Calculated properties

| formula | space group | case | method | result | expt. |
|---|---|---|---|---|---|
| MgHgS2 | No. 160 | - | PET-MAD-S 1.6 (machine-learned potential) | bulk modulus B 56 GPa | - |
| Sn3SiC2 | P3m1 | -2.4% biaxial strain in the (0001) plane | rVV10 | volume per atom 18.8 Å³ per atom | - |
| zinc-blende ZnS | No. 216 | - | HSE | theoretical minimum direct band gap 3.244 eV | band gap = 3.66 eV (zincblende, 300 K, direct) |
| Sc2AlN3 | I4/mmm | +1% uniaxial strain along [110] | GGA-PBE | volume per atom 10.7 Å³ per atom | - |
| MoTiSi2 | No. 187 | - | SCAN | formation energy -0.34 eV per atom | - |
| B8N7P | No. 6 | - | GFN1-xTB (tight binding) | volume per atom 6.6 Å³ per atom | - |
| CoAs2 (cobalt diarsenide) | No. 14 | - | PET-OMat-S (machine-learned potential) | volume per atom 15.7 Å³ per atom | volume = 15.42 Å³/atom (diffraction) |
| NbSSe | - | two-dimensional structure | DFT-LDA | a 3.336 Å; avg. NN distance r_NN 2.481 Å; thickness between the outermost atoms 3.199 Å | - |
| Sn2S3Se | No. 6 | - | PBE+D3(BJ) | density ρ 4.921 g/cm3; avg. NN distance r_NN 2.603 Å; a 5.855 Å; b-axis lattice constant 3.708 Å; unit-cell parameter c 6.413 Å; conventional unit-cell parameter β 90.00 ° | - |
| GaTe (gallium telluride) | - | two-dimensional structure, both in-plane lattice constants changed by +0.75% | PET-OMat-S (machine-learned potential) | wavenumber of the lowest-lying optical phonon at the Brillouin zone centre (negative if imaginary) 41.85 cm^-1 | - |
| monoclinic Li2MnO3 | - | - | PBE+U | magnetization M 0.00 μ_B/atom | - |
| Ti4Cr2Ag3O13 | No. 12 | - | PBE+U | formation energy -2.47 eV per atom | - |
| InGaPAs | No. 25 | - | GGA-PBE | a 4.110 Å; b-axis lattice constant 4.139 Å; unit-cell parameter c 5.885 Å; density ρ 4.817 g/cm3; avg. NN distance r_NN 2.486 Å | - |
| SnSiC2 | No. 160 | - | GGA-PBEsol | theoretical minimum direct band gap 2.110 eV | - |
| BaCaTi2O6 | P4/mmm | -1.5% biaxial strain in the (001) plane | rigid-ion Morse (force field) | volume per atom 11.9 Å³ per atom | - |
| Pb4Fe6O13 | No. 42 | - | PBE+U | magnetization M 0.00 μ_B/atom | - |